AgCuS (Cmcm), (010) surface, 6.7 Å film by HSE -> ionization potential 5.6 eV
rhombohedral Ga2 N1 P1 (R3m), (11-20) facet, 5.3 Å slab by MS2 -> ionization potential 5.4 eV
In2 O3, (0001)-oriented slab, approximately 10 Å thick, with Ga on the outermost In sites by GGA-PBEsol -> ionization potential 7.1 eV
rhombohedral Hg1 Mg1 Te2 (R3m), (11-20) facet, 9.2 Å slab by GGA-PBEsol -> ionization potential 5.4 eV
In2SbCl (P-6m2), sheet, 1 layer by HSE -> ionization potential 5.0 eV
trigonal Hf1 S1 Se1 (P3m1), isolated sheet, 3-layer by HSE (remark: doubtful) -> ionization potential 6.2 eV
HfMoN2O2 (C2/m), (110) surface, 7.5 Å film by r²SCAN -> ionization potential 6.9 eV
InAlP2 (P-4m2), (100) surface, 10.0 Å film by HSE06@PBE -> ionization potential 5.7 eV
orthorhombic Al1 As3 Ga1 In1 (Imm2), (100) facet, 8.3 Å slab by PBE+D3 -> ionization potential 5.0 eV
rhombohedral Bi1 Sb1 Se3 (R3m), isolated sheet, 2-layer by LDA -> ionization potential 5.7 eV
MgGeN2 (P3m1), (11-20) surface, 8.0 Å film by SCAN -> ionization potential 5.1 eV
1T-SnSSe, isolated sheet, 4-layer by PBE+D3 (remark: doubtful) -> ionization potential 5.4 eV
Bi2OSe2, neutral Se vacancy (4-fold site) in a sheet, 20-atom cell by PW91 (remark: doubtful) -> ionization potential 5.0 eV
triclinic Br1 Mo1 Te4 (P-1), isolated sheet, 1-layer slab by r²SCAN -> ionization potential 5.3 eV
2H-SnS2 (P-3m1), isolated sheet, 2-layer by HSE06@PBE -> ionization potential 7.3 eV [experimental value: SnS2 (P-3m1): ionisation energy = 6.44 eV (single crystal, 300 K, slight surface contamination, possible band bending, XPS)]
PbBr2 (P3m1), sheet, 4 layers by LDA (remark: doubtful) -> ionization potential 6.9 eV
zinc blende HgSe, (110) facet, 13.0 Å slab by r²SCAN -> ionization potential 5.5 eV [experimental value: HgSe (F-43m): ionisation energy = 5.8 eV (photoelectric threshold)]
orthorhombic Al1 As3 Ga2 (Cmc21), (010) facet, 3.5 Å slab by GGA-PBEsol -> ionization potential 5.4 eV
alpha-Sn, (110) facet, H-capped slab of thickness 7.0 Å by rVV10 -> ionization potential 4.8 eV
antifluorite Na2Te, (311) facet, 8.7 Å slab by rSCAN -> ionization potential 4.1 eV
wurtzite CdS (P63mc), (10-10) facet, 14.3 Å slab by r²SCAN -> ionization potential 6.2 eV [experimental value: CdS (P63mc): ionisation energy = 7.26 eV (photoemission)]
orthorhombic Br1 Cs1 I5 Rb1 Si1 (Imm2), (010) facet, 15.9 Å slab by GGA-PBEsol -> ionization potential 5.6 eV
chalcopyrite AgGaSe2 (I-42d), (110) facet, 4.2 Å slab by LDA -> ionization potential 6.2 eV
beta-Si3N4, (0001) facet, 4.4 Å slab by GGA-PBE -> ionization potential 5.8 eV
rhombohedral Al1 Ga2 In1 Sb4 (R3m), (11-20) facet, 11.0 Å slab by GGA-PBEsol -> ionization potential 4.6 eV
Cd2SSe (P4/mmm), (110) surface, 10.9 Å film by RPBE -> ionization potential 4.9 eV
Zn4SSe2Te (P3m1), (11-20) surface, 10.0 Å film by WC -> ionization potential 5.3 eV
B1 CdO, (001) facet, 7.1 Å slab by r2SCAN+D3(BJ) -> ionization potential 5.0 eV
galena (PbS) (Fm-3m), (110) surface, 4.2 Å film by r²SCAN -> ionization potential 5.0 eV [experimental value: PbS (Fm-3m): ionisation energy = 5 eV (photoemission threshold)]
monoclinic O1 Sb2 Te2 (C2/m), isolated sheet, 1-layer slab by PBE+D3(BJ) -> ionization potential 4.5 eV
SiP, sheet by GGA-PBE -> ionization potential 5.8 eV
rhombohedral GeTe, (11-20) facet, 8.4 Å slab by HSE06@PBE -> ionization potential 5.0 eV